Compound & Symmetry & System & Theory & Remark & Result & observed \\
\hline
MnAu2Al & Fm-3m & - & DFT-PBE & - & magnetic moment 0.97 μB/atom & saturation moment per atom 1.05 μB (L21, spontaneous magnetisation at 4.2 or 5 K) \\
ordered NiSi0.25Ge0.75 & Pm, #6 & ε_[100] = +0.5%, uniaxial & DFT-PBE & - & volume 13.4 Å³/atom & - \\
GaAuO2 & P4/mmm, #123 & - & vdW-DF2 & doubtful: the average over energy may be far from the value at the Fermi level itself, and can even change the other way & density of states within about 0.2 eV of the Fermi level 0.496 states/eV per atom & - \\
germanium selenide & - & sheet, under an in-plane biaxial strain of +1% & PET-OMat-S (machine-learned potential) & - & energy relative to the unstrained cell 1.486 meV/atom; mean in-plane stress, positive in tension 0.397 N/m & - \\
HfWTe4 & - & sheet & MACE-MPA-0 (machine-learned potential) & without LO-TO splitting & highest zone-center phonon 203 cm-1 & - \\
NiCuRu2 & Pmmm, #47 & - & PET-OMat-S (machine-learned potential) & without LO-TO splitting & highest zone-center phonon 247 cm-1 & - \\
ReMoTe4 & P-6m2, #187 & - & DFT (r2SCAN) & - & magnetic moment 0.16 μB/atom & - \\
beta-lead fluoride & - & initial structure: fluorite & PET-MAD-S 1.6 (machine-learned potential) & - & volume 17.4 Å³/atom & volume 18.02 Å³/atom (diffraction) \\
ordered CdSe0.5Te0.5 & P3m1, #156 & external pressure of 2 GPa & DFT (LDA) & - & change in volume -3.551 % & - \\
nickel metavanadate & - & sheet, under an in-plane biaxial strain of +1.5% & PBEsol+U & - & electron effective mass 1.12 m_e & - \\
Ta2NaLiO6 & R3, #146 & - & SevenNet-l3i5 (machine-learned potential) & - & volume 11.7 Å³/atom & - \\
Ti2HfN3 & I4/mmm, #139 & - & DFT-PBEsol & - & density of states within about 0.2 eV of the Fermi level 0.367 states/eV per atom & - \\
Ag2Ba3 & R-3, #148 & ε_[11-20] = -1%, uniaxial & DFT-PBEsol & - & mean transverse strain 0.267 % & - \\
Sc3LuLa4O12 & P-1, #2 & ε_[001] = +2%, uniaxial & DFT-PBEsol & - & volume 13.6 Å³/atom & - \\
FeNaP2S7 & C2, #5 & - & DFT-PBE & - & mean distance from the Fe site to its 6 nearest neighbours 2.326 Å & - \\
Sr2GeMnO6 & P-3m1, #164 & - & DFT-PBEsol & not the ground state & formation energy -2.27 eV/atom & - \\
Cu3Co3V2 & C2/m, #12 & - & RPBE & doubtful: it includes the strain energy of another functional's geometry & formation energy 0.06 eV/atom & - \\
WTi2Ge6 & C222, #21 & - & MACE-MPA-0 (machine-learned potential) & without LO-TO splitting & highest zone-center phonon 289 cm-1 & - \\
In7Ag4Sb & R3m, #160 & - & DFT-PBE & - & volume 25.6 Å³/atom & - \\
Mo2N & P-31m & - & MACE-MPA-0 (machine-learned potential) & - & formation energy -0.29 eV/atom & Mo2N (phase not stated): formation enthalpy -19.5 kcal/mol (298.15 K, combustion calorimetry) \\
ZrAgTeSe & R3m & at 4 GPa & DFT-PBEsol & - & change in volume -4.803 % & - \\
TaWN2 & P3m1, #156 & - & DFT-PBEsol & - & density of states within about 0.2 eV of the Fermi level 0.751 states/eV per atom; mean Fermi velocity 2.822 10⁵ m/s & - \\
ordered Hf0.5Zr0.5W2 & F-43m, #216 & +4.5% biaxial strain parallel to (001), zero out-of-plane strain & DFT-PBE & - & mean distance to the nearest neighbour 2.904 Å; shortest distance from W to its first shell of neighbours 2.760 Å; longest distance from W to its first shell of neighbours 2.822 Å & - \\
Sc2Ge2Te5 & P3m1, #156 & P3m1 ordering, 36% unlike pairs & PET-MAD-S 1.6 (machine-learned potential) & doubtful: it includes the strain energy of another functional's geometry & energy relative to the P-3m1 order 4.803 meV/atom & - \\
indium monotelluride & C2/m, #12 & - & PBE+D3(BJ) & - & shear modulus (Hill average) 16.62 GPa; Young's modulus (Hill average) 42.19 GPa; energy relative to the R3m structure -2.20 meV/atom; Poisson's ratio (Hill average) 0.269 & - \\
Pd5PtSi3 & Amm2, #38 & - & WC & - & computed band gap 0.00 eV & - \\
Hf2GeSiO8 & P-4m2, #115 & external pressure of 1.5 GPa & MACE-MPA-0 (machine-learned potential) & - & volume 10.5 Å³/atom & - \\
Zn4LaCe & Imm2, #44 & under biaxial strain of -0.75% in the (001) plane & DFT-PBEsol & doubtful & density of states within about 0.2 eV of the Fermi level 1.528 states/eV per atom; spin polarisation near the Fermi level 28.52 % & - \\
SbB5P6 & P-62m, #189 & external pressure of 2 GPa & PBE+D3(BJ) & - & volume 15.6 Å³/atom & - \\
Ti2ZrHf2N5 & Imm2, #44 & under biaxial strain of +1% in the (001) plane & PET-OMAD-S (machine-learned potential) & - & energy relative to the unstrained cell 3.088 meV/atom; mean in-plane stress, positive in tension 4.509 GPa & - \\
MoW2S6 & - & sheet, uniaxial Δa/a0 = +4.8%, with a the shortest lattice vector & DFT (r2SCAN) & - & hole mass (harmonic mean over directions) 1.973 m_e & - \\
Al3P2As & Cc, #9 & - & GFN1-xTB (tight binding) & - & shear modulus (Hill average) 35.35 GPa; Young's modulus (Hill average) 90.67 GPa; highest zone-centre vibration of the computed cell 401.3 cm⁻¹; energy relative to the Imm2 order 0.288 meV/atom & - \\